First-principles data

UFe2Si2 (space group I4/mmm) (+0.75% biaxial strain in the (001) plane) was studied in TM, where its calculated band gap equals 0.00 eV. Experimentally, unstrained UFe2Si2 (ThCr2Si2 type, I4/mmm) has a band gap of 0 eV (a metal, no gap). Within HSE06, tetragonal Zr₂PdNiCu₂In₂ (space group No. 115) is found to have a calculated band gap of 0.00 eV. Within r2SCAN, orthorhombic barium lead tin oxide BaPbSn₂O₆ (space group No. 38) (-0.5% (001) biaxial strain) is found to have a volume of 13.9 Å³/atom. rhombohedral Rh₃PtAl₄ intermetallic (space group No. 166) was studied in PET-OMat-S (machine-learned potential), where its energy of formation equals -1.03 eV/atom. Within PBEsol, tetragonal silver sodium vanadium selenide AgNa₂VSe₄ (space group No. 121) is found to have a calculated band gap of 0.34 eV. Within r2SCAN, rhombohedral barium palladium oxide Ba₆Pd₅O₁₅ (space group No. 155) is found to have an energy of formation of -1.78 eV/atom. Within GW (G0W0 from r2SCAN), orthorhombic hafnium oxide HfO₂ (space group No. 60) (uniaxial strain ∥ [001]: +1.5%, transverse dimensions constant) is found to have a calculated smallest direct gap of 6.750 eV. As measured, unstrained HfO2 (phase not stated) has a smallest direct gap of 5.9 eV. Au5Zn4Al (space group P4/mmm) (on the lattice of Pd5Zn4Al) was studied in SCAN+rVV10, where its density of states within about 0.2 eV of the Fermi level equals 0.204 states/eV per atom. monoclinic C₄H₄O₂ (space group No. 4) was studied in LDA, where its volume equals 8.8 Å³/atom. In the lab, it shows a volume of 10.37 Å³/atom (118 K, diffraction). Within LDA+U, VGeO4 (space group Pmmn) is found to have a net moment of 0.17 μB/atom. Within PBEsol, Ga4SeTe5 (space group Imm2) (on the lattice of Sb4SeTe5) is found to have a calculated band gap of 0.00 eV. Lu2Pt3PdGa2 (space group P3m1) was studied in HISS, where its calculated band gap equals 0.00 eV. Within PBEsol, cubic zirconium iridium rhodium arsenide Zr₄IrRh₃As₄ (space group No. 215) (remark: doubtful) is found to have a static permittivity of 22.8. Within PET-OMAD-S (machine-learned potential), tetragonal palladium indium antimonide Pd₆InSb (space group No. 123) is found to have a lowest optical phonon at the zone centre (negative if imaginary) of 68.44 cm⁻¹. Within r2SCAN, Pr2Zr2O5S2 (space group I4/mmm) (+3% biaxial strain in the (001) plane) (remark: doubtful: the run may have ended in a false, metastable or unconverged electronic or spin state) is found to have an energy relative to the unstrained cell of -204.2 meV/atom. trigonal W₂V₂S₅Te₃ (space group No. 156) (in the W₂Mo₂S₅Te₃ lattice) was studied in PBEsol+DMFT, where its calculated band gap equals 0.00 eV. hexagonal Sc₃RuGa₂Zn₃ intermetallic (space group No. 189) was studied in PBEsol+DMFT, where its largest lasting moment of a d shell in the paramagnet equals 0.111 μB, its largest instantaneous moment of a d shell equals 1.394 μB and its mass enhancement of the quasiparticles equals 1.031. Within HSE06, tetragonal Ca₂Cu₂ZnO₂S₂ (space group No. 139) is found to have a calculated smallest direct gap of 2.476 eV. Within PBEsol, HfVRuNi (space group P4mm) is found to have a volume of 14.2 Å³/atom. Within PBEsol, hexagonal K₂Au intermetallic (space group No. 191) is found to have a lowest optical phonon at the zone centre (negative if imaginary) of -53.14 cm⁻¹. Within BEEF-vdW, cubic titanium cadmium carbide Ti₆Cd₂C (space group No. 225) (in the Ti₆Al₂C lattice) is found to have a density of states within about 0.2 eV of the Fermi level of 1.434 states/eV per atom. Ba2MgS2Br2 (space group I4/mmm) (+1.2% biaxial strain in the (001) plane) was studied in WC, where its volume equals 29.2 Å³/atom. Within PET-OMAD-S (machine-learned potential), orthorhombic TaMo₃ intermetallic (space group No. 71) (-2% uniaxial deformation along [001]) is found to have a volume of 15.7 Å³/atom. rhombohedral scandium nitride Sc₃N (space group No. 167) (-1% (10-10) biaxial strain) was studied in SevenNet-0 (machine-learned potential), where its volume equals 18.3 Å³/atom.